DFT results

HfFe2 in Fd-3m, uudd state by WC -> magnetic moment per atom 0.00 μ_B/atom [observed: HfFe2 (Fd-3m): saturation moment per atom 1.12 μB (4.2 K, saturation magnetization)]
Co5Pd3 in R3m, spins ferromagnetic by optPBE-vdW -> magnetic moment per atom 1.21 μ_B/atom
RbVBr3 in P6_3/mmc, ε_[1-100] = -0.75%, uniaxial by r2SCAN meta-GGA -> magnetic moment per atom 0.60 μ_B/atom
Sc7V2Te2 in Imm2 by optPBE-vdW -> magnetic moment per atom 0.37 μ_B/atom
NaRhF6 in R-3 by MVS -> magnetic moment per atom 0.25 μ_B/atom
W2CoPtNi2 in P4mm by r2SCAN meta-GGA -> magnetic moment per atom 0.36 μ_B/atom
Ca2MnMoO6 in I4/m by MS0 (remark: doubtful) -> magnetic moment per atom 0.10 μ_B/atom
ErPO4 in I41/amd by r2SCAN meta-GGA -> magnetic moment per atom 0.50 μ_B/atom
YCoF6 in R-3 by rMS-RPBEl -> magnetic moment per atom 0.50 μ_B/atom
CoCu3Ni4 in P4/mmm by r2SCAN meta-GGA -> magnetic moment per atom 0.47 μ_B/atom
TaVSSe3 in P3m1 by BEEF-vdW -> magnetic moment per atom 0.13 μ_B/atom
Pt3Ni in P4/mmm by WC -> magnetic moment per atom 0.33 μ_B/atom
Mn2Pd3Al in P4mm, spins alternating (001) planes by DFT (PBEsol) -> magnetic moment per atom 0.04 μ_B/atom
TiCoCu in I4mm, under 7.5 GPa by MS-B86bl -> magnetic moment per atom 0.20 μ_B/atom
Ca2FeMoO6 in I4/m, on the lattice of Sr2FeMoO6 by HSE06 hybrid DFT (remark: doubtful) -> magnetic moment per atom 0.40 μ_B/atom [observed: unstrained Ca2FeMoO6 (B-site ordered monoclinic double perovskite, P21/c): saturation moment per atom 0.36 μB (ceramic, 5 K, SQUID magnetometry)]
Co3Ru2 in P4/mmm by vdW-DF-cx -> magnetic moment per atom 0.56 μ_B/atom
LaNi2S4 in I4_1/a by rMS-RPBEl -> magnetic moment per atom 0.14 μ_B/atom
Fe9Al8In4 in P1, (100) plane strained biaxially by +2.25% by DFT (PBEsol) -> magnetic moment per atom 0.76 μ_B/atom
Mn3Al2Si in Cmmm by r2SCAN meta-GGA -> magnetic moment per atom 1.25 μ_B/atom
NiMnO2F2 in Cmmm by r2SCAN+rVV10 (remark: not the ground state) -> magnetic moment per atom 0.83 μ_B/atom
Cr3Co in Pm-3n, uniaxially strained by +1.6% along [001], zero transverse strain by r2SCAN meta-GGA -> magnetic moment per atom 0.70 μ_B/atom
L12 MnPt3, parallel spin alignment by AM05 -> magnetic moment per atom 1.06 μ_B/atom [observed: MnPt3 (Pm-3m): saturation moment per atom 1.01 μB]
Mn2Ga5 in P4/mbm, (001) plane strained biaxially by -3% by r2SCAN meta-GGA -> magnetic moment per atom 0.71 μ_B/atom [observed: unstrained Mn2Ga5 (P4/mbm): saturation moment per atom 0.3871 μB (magnetisation measurement)]
TlCoF6 in R-3 by r2SCAN meta-GGA -> magnetic moment per atom 0.50 μ_B/atom
Mg3HfTi2Ag6 in Cmmm, ε_[100] = +2%, uniaxial by HISS -> magnetic moment per atom 0.28 μ_B/atom
Fe3Au8 in C2/m, using the Fe3Pd8 cell parameters by DFT (PBEsol) -> magnetic moment per atom 0.81 μ_B/atom
PtNi3 in I4/mmm by HSE06 hybrid DFT -> magnetic moment per atom 0.78 μ_B/atom [observed: Ni0.75Pt0.25 (alloy): saturation moment per atom 0.44 μB]
CrFe5Ni in R3m by DFT (PBEsol) -> magnetic moment per atom 0.75 μ_B/atom
LiTmSe2 in R-3m by HSE06 hybrid DFT -> magnetic moment per atom 0.50 μ_B/atom
Ca2CoAlO6 in C2/m by r2SCAN meta-GGA -> magnetic moment per atom 0.20 μ_B/atom
Cu2NiO2 in C2/c, spins 90° spiral by HSE06 hybrid DFT -> magnetic moment per atom 0.00 μ_B/atom
Ni8Mg in I4/mmm, on the lattice of Ni8Al by r2SCAN meta-GGA -> magnetic moment per atom 0.52 μ_B/atom